Calculated properties

HSE06 run on Ag2GeTeO6 (space group R3), fixed Ag2SiTeO6 cell finished: theoretical minimum vertical band gap = 2.350 eV
HSE06 run on ilmenite-type MgGeO3 (space group R-3), -2% uniaxial strain along [0001] finished: theoretical minimum vertical band gap = 6.002 eV [measured: unstrained MgGeO3 (Pbca): optical gap 5.68 eV (polycrystal, 295 K, diffuse reflectance)]
r²SCAN run on half-Heusler TiCoSb (space group F-43m), +1.5% biaxial strain in the (001) plane, other dimensions held finished: theoretical minimum vertical band gap = 1.857 eV
optB88-vdW run on wurtzite CdTe (space group P63mc), -1% uniaxial strain along [0001] finished: theoretical minimum vertical band gap = 0.510 eV [measured: CdTe (P63mc): band gap 1.47 eV (film, UV-Vis absorption)]
AM05 run on CaSrGe (space group F-43m) finished: theoretical minimum vertical band gap = 0.424 eV
HSE06 run on AlBN2 (space group P-4m2), under 4 GPa finished: theoretical minimum vertical band gap = 4.517 eV
HSE06 run on GeSi2 (space group I-4m2), +2.4% uniaxial strain along [001], other dimensions held finished: theoretical minimum vertical band gap = 1.311 eV
GW (G₀W₀@r2SCAN) run on CsRbGeBr4 (space group I4mm), +1% (110) biaxial strain finished: theoretical minimum vertical band gap = 2.280 eV
PBEsol0 run on Sr5CaO6 (space group C2/m) finished: theoretical minimum vertical band gap = 5.581 eV
HSE06 run on LuMgNO (space group P4/mmm) finished: theoretical minimum vertical band gap = 2.093 eV
HISS run on TlGa2Al3As6 (space group P3m1) finished: theoretical minimum vertical band gap = 1.172 eV, harmonic mean of the directional hole effective masses = 0.229 m₀
DD-r2SCANH run on GeS2 (space group Ibam) finished: theoretical minimum vertical band gap = 3.918 eV